Be5Co (F-43m) / DFT (PBEsol) / lattice constant a: 5.748 angstrom / crystal density: 3.637 g/cm^3 / average nearest-neighbour interatomic distance: 2.142 angstrom [observed: a = 5.852 Å (UNi5 type); Be5Co (phase not stated): density 3.446 g/cm³ (X-ray density)]
wurtzite InN (P63mc), at 1.5 GPa / DFT (PBEsol) / lattice constant a: 3.519 angstrom / lattice constant c: 5.682 angstrom / crystal density: 7.022 g/cm^3 / average nearest-neighbour interatomic distance: 2.145 angstrom / minimum distance from In to its nearest neighbors: 2.145 angstrom / distance from In to its farthest first-shell neighbor: 2.153 angstrom [observed: InN (P63mc) at ambient pressure: density 6.88 g/cm³; InN (wurtzite, P63mc) at ambient pressure: a = 3.53, c = 5.7 Å (powder X-ray diffraction)]
2H-carborundum, [0001] axis strained uniaxially by -2.4% / DFT (PBEsol) / lattice constant a: 3.085 angstrom / lattice constant c: 4.929 angstrom / crystal density: 3.277 g/cm^3 / average nearest-neighbour interatomic distance: 1.869 angstrom / minimum distance from C to its nearest neighbors: 1.869 angstrom / distance from C to its farthest first-shell neighbor: 1.878 angstrom [observed: unstrained SiC (2H (wurtzite), P63mc): a = 3.08, c = 5.05 Å; unstrained SiC (2H wurtzite, P63mc): density 3.2 g/cm³ (single crystal, X-ray density, X-ray diffraction)]
Hf2Ge (I4/mcm), biaxial ε_∥ = +2.4%, (001) plane / DFT (PBEsol) / lattice constant a: 6.713 angstrom / lattice constant c: 5.180 angstrom / crystal density: 12.22 g/cm^3 / average nearest-neighbour interatomic distance: 2.764 angstrom / minimum distance from Ge to its nearest neighbors: 2.590 angstrom / distance from Ge to its farthest first-shell neighbor: 2.851 angstrom [observed: unstrained Hf2Ge (I4/mcm): a = 6.596, c = 5.291 Å (polycrystal, X-ray powder diffraction)]
PtAs2 (Pa-3) / DFT (PBEsol) / lattice constant a: 5.987 angstrom / crystal density: 10.68 g/cm^3 / average nearest-neighbour interatomic distance: 2.452 angstrom [observed: a = 5.94 Å (sperrylite, pyrite type, X-ray diffraction), density 10.58 g/cm³ (sperrylite, natural crystal)]
Sc2GaN3 (P-3m1) / DFT (PBEsol) / lattice constant a: 3.124 angstrom / lattice constant c: 7.491 angstrom / crystal density: 5.289 g/cm^3 / average nearest-neighbour interatomic distance: 2.183 angstrom
zinc-blende CdS (F-43m), -1.5% biaxial strain in the (111) plane / DFT (PBEsol) / lattice constant a: 5.803 angstrom / crystal density: 4.913 g/cm^3 / average nearest-neighbour interatomic distance: 2.512 angstrom / minimum distance from Cd to its nearest neighbors: 2.512 angstrom / distance from Cd to its farthest first-shell neighbor: 2.516 angstrom / out-of-plane strain normal to (111): 1.354 % [observed: unstrained CdS (cubic, F-43m): a = 5.82 Å (X-ray diffraction), density 4.82 g/cm³]
rutile-type silicon(IV) oxide, [110] axis strained uniaxially by +1% / DFT (PBEsol) / lattice constant a: 4.219 angstrom / lattice constant c: 2.672 angstrom / crystal density: 4.195 g/cm^3 / average nearest-neighbour interatomic distance: 1.765 angstrom / minimum distance from Si to its nearest neighbors: 1.762 angstrom / distance from Si to its farthest first-shell neighbor: 1.838 angstrom [observed: SiO2 (stishovite, P42/mnm): density 4.29 g/cm³ (quenched, zero pressure); unstrained SiO2 (P42/mnm): a = 4.179, c = 2.665 Å (powder)]
L12 LiAu3 / DFT (PBEsol) / lattice constant a: 3.983 angstrom / crystal density: 15.71 g/cm^3 / average nearest-neighbour interatomic distance: 2.817 angstrom [observed: a = 3.973 Å (diffraction)]
AlB2-type magnesium diboride (P6/mmm), biaxial ε_∥ = -0.8%, (11-20) plane / DFT (PBEsol) / lattice constant a: 3.049 angstrom / lattice constant c: 3.464 angstrom / crystal density: 2.722 g/cm^3 / average nearest-neighbour interatomic distance: 1.996 angstrom / minimum distance from Mg to its nearest neighbors: 2.464 angstrom / distance from Mg to its farthest first-shell neighbor: 2.476 angstrom [observed: unstrained MgB2 (P6/mmm): density 2.57 g/cm³; unstrained MgB2 (hexagonal, P6/mmm): a = 3.086, c = 3.524 Å]
ordered ZnSe0.5Te0.5 (P-4m2), at 6 GPa / DFT (PBEsol) / lattice constant a: 4.033 angstrom / lattice constant c: 5.664 angstrom / crystal density: 6.079 g/cm^3 / average nearest-neighbour interatomic distance: 2.434 angstrom / minimum distance from Zn to its nearest neighbors: 2.403 angstrom / distance from Zn to its farthest first-shell neighbor: 2.529 angstrom
B2 LuAu (Pm-3m) / DFT (PBEsol) / lattice constant a: 3.478 angstrom / crystal density: 14.67 g/cm^3 / average nearest-neighbour interatomic distance: 3.012 angstrom [observed: a = 3.495 Å (CsCl type, 298 K)]
CsCl-type CaHg (Pm-3m) / DFT (PBEsol) / lattice constant a: 3.718 angstrom / crystal density: 7.774 g/cm^3 / average nearest-neighbour interatomic distance: 3.220 angstrom [observed: a = 3.75 Å (cubic)]
NiAs-type SnCu, at 2 GPa / DFT (PBEsol) / lattice constant a: 4.094 angstrom / lattice constant c: 4.940 angstrom / crystal density: 8.443 g/cm^3 / average nearest-neighbour interatomic distance: 2.568 angstrom / minimum distance from Sn to its nearest neighbors: 2.667 angstrom / distance from Sn to its farthest first-shell neighbor: 2.667 angstrom [observed: SnCu (NiAs type, P63/mmc) at ambient pressure: a = 4.198, c = 5.096 Å]
HfNbC2 (P4/mmm) / DFT (PBEsol) / lattice constant a: 3.201 angstrom / lattice constant c: 4.516 angstrom / crystal density: 10.60 g/cm^3 / average nearest-neighbour interatomic distance: 2.258 angstrom
Rh (Fm-3m), at 15 GPa / DFT (PBEsol) / lattice constant a: 3.727 angstrom / crystal density: 13.21 g/cm^3 / average nearest-neighbour interatomic distance: 2.635 angstrom / minimum distance from Rh to its nearest neighbors: 2.635 angstrom / distance from Rh to its farthest first-shell neighbor: 2.635 angstrom / relative volume variation: -4.401 % [observed: Rh (Fm-3m) at ambient pressure: density 12.41 g/cm³ (at STP); Rh (cF4, Fm-3m) at ambient pressure: a = 3.804 Å]
rocksalt rubidium fluoride, at 2 GPa / DFT (PBEsol) / lattice constant a: 5.496 angstrom / crystal density: 4.179 g/cm^3 / average nearest-neighbour interatomic distance: 2.748 angstrom / minimum distance from F to its nearest neighbors: 2.748 angstrom / distance from F to its farthest first-shell neighbor: 2.748 angstrom / relative volume variation: -5.920 % [observed: RbF (Fm-3m) at ambient pressure: a = 5.64 Å (298 K); RbF (rock salt, Fm-3m) at ambient pressure: density 3.843 g/cm³ (polycrystal)]
ZB gallium monoarsenide / DFT (PBEsol) / lattice constant a: 5.662 angstrom / crystal density: 5.294 g/cm^3 / average nearest-neighbour interatomic distance: 2.452 angstrom / As–neighbour distance averaged over the 4 closest atoms: 2.452 angstrom [observed: a = 5.654 Å (zincblende), density 5.32 g/cm³ (cubic, 298 K)]
3R-silver indium oxide, biaxial ε_∥ = -0.5%, (0001) plane / DFT (PBEsol) / lattice constant a: 3.258 angstrom / lattice constant c: 18.88 angstrom / crystal density: 7.308 g/cm^3 / average nearest-neighbour interatomic distance: 2.092 angstrom / minimum distance from In to its nearest neighbors: 2.169 angstrom / distance from In to its farthest first-shell neighbor: 2.169 angstrom [observed: unstrained AgInO2 (3-layer polytype, R-3m): a = 3.276, c = 18.875 Å (powder X-ray diffraction)]
barium lithium fluoride (LiBaF3) (Pm-3m), at 8 GPa / DFT (PBEsol) / lattice constant a: 3.847 angstrom / crystal density: 5.868 g/cm^3 / average nearest-neighbour interatomic distance: 2.083 angstrom / minimum distance from F to its nearest neighbors: 1.924 angstrom / distance from F to its farthest first-shell neighbor: 1.924 angstrom / relative volume variation: -7.935 % [observed: LiBaF3 (Pm-3m) at ambient pressure: density 5.237 g/cm³ (single crystal, 293 K, X-ray density); LiBaF3 (inverse cubic perovskite, Pm-3m) at ambient pressure: a = 3.996 Å (X-ray powder diffraction)]
Mg3Sb2 (P-3m1), +1% uniaxial strain along [11-20] / DFT (r2SCAN) / lattice constant a: 4.562 angstrom / lattice constant c: 7.232 angstrom / crystal density: 4.001 g/cm^3 / average nearest-neighbour interatomic distance: 2.873 angstrom / minimum distance from Sb to its nearest neighbors: 2.822 angstrom / distance from Sb to its farthest first-shell neighbor: 3.138 angstrom [observed: unstrained Mg3Sb2 (trigonal, P-3m1): a = 4.54, c = 7.23 Å; unstrained Mg3Sb2 (α, P-3m1): density 4.088 g/cm³]
calcium dicarbide-I (I4/mmm) / DFT (r2SCAN) / lattice constant a: 3.873 angstrom / lattice constant c: 6.406 angstrom / crystal density: 2.216 g/cm^3 / average nearest-neighbour interatomic distance: 1.695 angstrom [observed: a = 3.89, c = 6.38 Å, density 2210 kg/m³ (293 K)]
PdNiSn2 (P-3m1) / DFT (PBEsol) / lattice constant a: 3.995 angstrom / lattice constant c: 5.272 angstrom / crystal density: 9.172 g/cm^3 / average nearest-neighbour interatomic distance: 2.612 angstrom
LaAgSb2 (P4/nmm) / DFT (PBEsol) / lattice constant a: 4.377 angstrom / lattice constant c: 10.65 angstrom / crystal density: 7.981 g/cm^3 / average nearest-neighbour interatomic distance: 3.004 angstrom [observed: a = 4.391, c = 10.848 Å (tetragonal ZrCuSi2-type, powder XRD)]
ordered AlAs0.75Sb0.25 (P3m1) / DFT (PBEsol) / lattice constant a: 4.091 angstrom / lattice constant c: 13.49 angstrom / crystal density: 3.861 g/cm^3 / average nearest-neighbour interatomic distance: 2.488 angstrom
TiTaMo2 (Fm-3m) / DFT (r2SCAN) / lattice constant a: 6.375 angstrom / crystal density: 10.79 g/cm^3 / average nearest-neighbour interatomic distance: 2.760 angstrom
AlSb (F-43m) / DFT (PBEsol) / lattice constant a: 6.154 angstrom / crystal density: 4.238 g/cm^3 / average nearest-neighbour interatomic distance: 2.665 angstrom / Sb–neighbour distance averaged over the 4 closest atoms: 2.665 angstrom [observed: a = 6.136 Å (sphalerite, 298 K), density 4.22 g/cm³ (zincblende)]
NbSiAs (P4/nmm), biaxial ε_∥ = -2.4%, (001) plane / DFT (PBEsol) / lattice constant a: 3.392 angstrom / lattice constant c: 7.975 angstrom / crystal density: 7.091 g/cm^3 / average nearest-neighbour interatomic distance: 2.558 angstrom / minimum distance from Nb to its nearest neighbors: 2.638 angstrom / distance from Nb to its farthest first-shell neighbor: 2.833 angstrom [observed: unstrained NbSiAs (P4/nmm): a = 3.491, c = 7.899 Å (diffraction)]
Al2NP (R-3m) / DFT (PBEsol) / lattice constant a: 3.145 angstrom / lattice constant c: 16.56 angstrom / crystal density: 3.476 g/cm^3 / average nearest-neighbour interatomic distance: 2.219 angstrom
B2NAs (P-4m2), [110] axis strained uniaxially by +3% / DFT (r2SCAN) / lattice constant a: 3.028 angstrom / lattice constant c: 4.258 angstrom / crystal density: 4.703 g/cm^3 / average nearest-neighbour interatomic distance: 1.797 angstrom / minimum distance from As to its nearest neighbors: 1.983 angstrom / distance from As to its farthest first-shell neighbor: 1.983 angstrom
Nb2CAs MAX phase / DFT (PBEsol) / lattice constant a: 3.302 angstrom / lattice constant c: 11.89 angstrom / crystal density: 8.070 g/cm^3 / average nearest-neighbour interatomic distance: 2.323 angstrom [observed: a = 3.31, c = 11.9 Å (MAX phase), density 8.025 g/cm³ (theoretical density from lattice parameters)]
ordered Sc0.5Ga0.5N (P3m1), biaxial ε_∥ = -1%, (0001) plane / DFT (PBEsol) / lattice constant a: 3.325 angstrom / lattice constant c: 5.284 angstrom / crystal density: 4.684 g/cm^3 / average nearest-neighbour interatomic distance: 1.979 angstrom / minimum distance from Ga to its nearest neighbors: 1.946 angstrom / distance from Ga to its farthest first-shell neighbor: 2.001 angstrom